Calculated properties

Q: What does GGA-PBEsol give for a (10-10)-oriented film of Ti2NiAl3 (thickness: approx. 9 Å, indexing: ordered cell)?
A: The lattice parameter a is 5.100 Å, the b is 7.761 Å, the ⟨d_NN⟩ is 2.565 Å and the vertical height h between the lowest and highest atoms is 7.603 Å.

Task: estimate the r²SCAN result for SrMgTiPt2 (I-4m2).
Answer: volume 21.1 Å³ per atom

Q: What does HSE give for a 2D form of GeP?
A: The ionization potential is 6.23 eV.

Q: What does r²SCAN give for Sc2FeRh5B2 (P4/mbm)?
A: The lattice parameter a is 9.270 Å and the unit-cell edge length c is 3.047 Å.
When it is measured, a = 9.268, c = 3.057 Å (diffraction).

Q: What does PBEsol+D3 give for monoclinic K5H3F2(010) surface (C2/m, No. 12) (5.8 Å thick layer)?
A: The specific surface energy is 0.51 J/m².

Q: What does GGA-PBEsol give for neutral V_N (site 1 of 3) in monoclinic Hf5TiN5 (C2/m, No. 12) (33-atom supercell, elemental reference states)?
A: The ΔE_f is 3.36 eV.

Q: What does r²SCAN give for orthorhombic BeHg2Te3(100) surface (Cmc21, No. 36) (6.5 Å thick layer)?
A: The specific surface energy is 0.16 J/m².

Q: What does GGA-PBEsol give for Fe2CoPt3 (P4/mmm)?
A: The DOS within ~0.4 eV of E_F is 0.924 states/eV per atom, the electron spin polarization in an energy window around E_F is -39.98 % and the highest spin moment of any atom is 2.851 μB.

Q: What does HSEsol give for a neutral La-on-Pt antisite (4-fold site) in La2Pt3InGe4 (P-4m2) (30-atom cell)?
A: The DOS within ~0.4 eV of E_F is 0.316 states/eV per atom.

Q: What does HSE give for tetragonal ordered La2Cu4GeSb2.5P0.5 (I-42m, No. 121)?
A: The DOS within ~0.4 eV of E_F is 0.140 states/eV per atom and the formation energy referenced to the P-4m2 phases of La2Cu4GeSb3 and La2Cu4GeP3 is 0.849 meV atom⁻¹.

Task: estimate the r2SCAN+rVV10 result for neutral V_Zn (site 3 of 3) in rhombohedral ScZn3InO6 (R3m, No. 160) (33-atom supercell, elemental reference states) (remark: doubtful: the cell, or its vacuum, may be too small for this result).
Answer: ΔE_f 5.53 eV

Q: What does r²SCAN give for tetragonal Ta3V2C5(110) surface (I4/mmm, No. 139) (6.5 Å thick layer)?
A: The specific surface energy is 1.56 J/m².

Task: estimate the PET-MAD-S 1.6 (machine-learned potential) result for neutral V_F (next to 1 Ag, 1 Bi and 1 Sr) in triclinic SrAg2BiF8 (P-1, No. 2) (36-atom supercell, elemental reference states) (remark: doubtful).
Answer: ΔE_f 1.79 eV

Q: What does HSE give for tetragonal Ni4AgAl5(110) surface (P4/mmm, No. 123) (4.1 Å thick layer) (remark: doubtful)?
A: The DOS within ~0.2 eV of E_F is 0.412 states/eV per atom.

Q: What does r²SCAN give for rhombohedral Cd3InGaO6 (R3m, No. 160)?
A: The lattice parameter a is 3.451 Å and the unit-cell edge length c is 44.78 Å.

Q: What does r²SCAN give for Cu substituting for Pd in SrPdGe3 (I4mm) (1 in 5)?
A: The lattice parameter a is 4.492 Å, the unit-cell edge length c is 10.18 Å, the average bond length at the dopant site (5 nearest neighbors) is 2.473 Å and the relative change in volume per atom is -0.663 %.

Q: What does PBEsol+U+D3(BJ) give for Cu substituting for Li (site 2 of 2) in hexagonal LiO (P63/mmc) (25% Cu)?
A: The calculated largest gap near E_F is 2.037 eV and the calculated highest occupied to lowest unoccupied eigenvalue gap is 0.000 eV.
When undoped LiO (P63/mmc) is measured, the optical gap is 3.0 eV (powder, 295 K, UV/Vis diffuse reflectance).

Q: What does GGA-PBEsol give for neutral B_i in tetragonal V5B2C (I4/mcm, No. 140) (supercell of 32 atoms)?
A: The DOS within ~0.4 eV of E_F is 0.415 states/eV per atom.

Task: estimate the PET-MAD-S 1.6 (machine-learned potential) result for KLiCu2Br4 (I222).
Answer: volume 27.8 Å³ per atom

Q: What does r2SCAN-L give for rhombohedral CsLi2BiBr6 (R-3, No. 148)?
A: The average electron effective mass is 0.95 mₑ.

Task: estimate the r2SCAN+D3(BJ) result for Si_C (next to 5 Nb and 1 Ti) in monoclinic TiNb2WC2 (Pm, No. 6) (site fraction 1/8) (remark: doubtful: it includes the strain energy of another functional's geometry).
Answer: energy of substitution 3.51 eV

Task: estimate the r²SCAN result for Mg_In in monoclinic Au3InBi2 (C2/m, No. 12) (site fraction 1/6) (remark: doubtful: it includes the strain energy of another functional's geometry).
Answer: energy of substitution -0.33 eV

Q: What does DFT-LDA give for neutral V_Cr (6-fold site) in tetragonal MgCr5S8 (I-4m2, No. 119) (supercell of 28 atoms)?
A: The DOS within ~0.4 eV of E_F is 0.326 states/eV per atom, the electron spin polarization in an energy window around E_F is 96.95 %, the total spin magnetic moment of the cell is 26 μB and the highest spin moment of any atom is 3.535 μB.

Task: estimate the DFT-LDA result for Sr_Cd in cubic CdSe (Fm-3m, No. 225) (site fraction 1/16) (remark: doubtful: it includes the strain energy of another functional's geometry).
Answer: energy of substitution -3.13 eV